First-principles data

Calculations on CsNaHgTe2 (space group I-4m2) with mBJ yield a conduction-band effective mass of 0.21 m_0.

With r2SCAN, we obtain for PbTe (space group P2_1/m) (at 1.5 GPa) (remark: doubtful) an average high-frequency dielectric constant of 24.00 and a long-wavelength refractive index n_∞ averaged over polarisation directions of 4.899. In experiments on PbTe (Fm-3m) at ambient pressure, the electronic permittivity is 33 (300 K) and the refractive index is 5.63 (long-wavelength electronic limit).

With PET-OMAD-S+D3(BJ) (machine-learned potential), we obtain for LaNbO4 (space group I4_1/amd) a direction-averaged lattice contribution to the thermal conductivity at room temperature of 2.759 W/mK, a phonon thermal conductivity perpendicular to the c-axis at room temperature of 2.438 W/mK, a κ_L,c(300 K) of 3.402 W/mK and a Tr(κ_L)/3 at room temperature with zero isotopic mass variance of 2.761 W/mK.

With LDA, we obtain for KBrF2 (space group C2/m) a computed energy band gap of 2.41 eV.

Calculations on Rb3Al2GaBi3H3 (space group R3) (+1% uniaxial strain along [1-100]) with PBEsol yield a strain energy per atom of 0.382 meV per atom and a tension-positive uniaxial stress of 0.447 GPa.

Calculations on Ba2Bi2O2Te3 (space group C2/m) with r2SCAN+D3(BJ) (remark: doubtful) yield a conduction-band effective mass of 0.28 m_0.

With PBEsol, we obtain for Au3Pd2In (space group P-6m2) a bulk modulus of 155 GPa.

With HSE06, we obtain for BaCaZn2Sn2 (space group P-3m1) a near-Fermi-level density of states (DOS, window half-width ≈ 0.2 eV) of 0.104 states/eV per atom, a G_VRH of 31.35 GPa, a VRH Young's modulus of 74.40 GPa, a second-order elastic constant C11 of 108.8 GPa, a second-order elastic constant C12 of 24.18 GPa and a second-order elastic constant C13 of 21.55 GPa.

Calculations on TiTa2Nb3 (space group P4/mmm) with PET-OMAD-S (machine-learned potential) yield a V/N of 17.4 Å³ per atom.

Calculations on BaMg2S3 (space group Immm) with rMS-RPBEl yield a V/N of 23.8 Å³ per atom.

With PBEsol, we obtain for BaSrS2O8 (space group R-3) (at 15 GPa) a V/N of 11.9 Å³ per atom.

With r2SCAN, we obtain for Mn2InGa (space group P4/mmm) (on the lattice of Ti2InGa) a magnetization M of 1.88 Bohr magnetons per atom.

With TASK, we obtain for La2Mn2O3Se2 (space group I4/mmm) a largest atomic spin magnetic moment of 4.493 μ_B. Experiment gives it an ordered moment of 4.15 μB (for Mn, at 6 K, by neutron powder diffraction).

Calculations on Au4SnSb (space group P4mm) with PBEsol yield a near-Fermi-level density of states (DOS, window half-width ≈ 0.2 eV) of 0.346 states/eV per atom, a ħω_p (directional average) of 5.756 eV, an unscreened plasma energy in the basal plane of 5.636 eV, a bare c-axis plasma frequency ω_p,c of 5.988 eV, a (ρλ)_avg over directions of 13.19 10⁻¹⁶ Ω m² and a bulk resistivity × MFP, basal plane of 13.37 10⁻¹⁶ Ω m².

With r2SCAN, we obtain for Na2LiInI4 (space group I4/mmm) a V/N of 35.0 Å³ per atom.

Calculations on YZrLi2 (space group Fm-3m) with PBEsol yield a near-Fermi-level density of states (DOS, window half-width ≈ 0.2 eV) of 1.357 states/eV per atom, an avg. Fermi velocity v_F of 2.298 10⁵ m/s, a G_VRH of 21.45 GPa, a VRH Young's modulus of 55.22 GPa, a second-order elastic constant C11 of 55.73 GPa and a second-order elastic constant C12 of 36.94 GPa.

Calculations on HfNbAsP (space group P6_3mc) with LDA (remark: doubtful: it includes the strain energy of another functional's geometry) yield an E_form of -1.03 eV per atom.

With PET-MAD-S 1.6 (machine-learned potential), we obtain for Cs2HgPbCl6 (space group Fm-3m) a polycrystalline longitudinal elastic wave velocity v_l of 3.027 km s⁻¹, an isotropic aggregate V_S of 1.463 km s⁻¹ and a Debye temperature Θ_D from the average sound velocity of 152.5 K.

With PBEsol, we obtain for Sc4Se3STe2 (space group C2) (-2% biaxial strain in the (010) plane) a V/N of 24.8 Å³ per atom.

With HSE06, we obtain for Ba2MgCaSe4 (space group P2/m) a computed E_g^dir of 2.719 eV.

Calculations on ZnMn2SnO6 (space group R3) with PET-OMat-S (machine-learned potential) yield a bulk modulus of 140 GPa.

Calculations on BaSeSO6 (space group R3) with HSE06+D3 (remark: without LO-TO splitting) yield a highest Γ-point phonon frequency of 1263 cm-1.

Calculations on SrAgZnGa2 (space group I-4m2) with PBEsol yield a near-Fermi-level density of states (DOS, window half-width ≈ 0.2 eV) of 0.447 states/eV per atom, a G_VRH of 26.70 GPa, a VRH Young's modulus of 70.07 GPa, a second-order elastic constant C11 of 103.3 GPa, a second-order elastic constant C12 of 26.38 GPa and a second-order elastic constant C13 of 52.75 GPa.

Calculations on SrMn2As2 (space group P-3m1) with HSE06 (remark: not the ground state; doubtful: it relaxed to a cell whose proportions differ from the given one's by over 8%) yield a lowest optical phonon frequency at Γ (imaginary shown as negative) of 90.98 cm-1.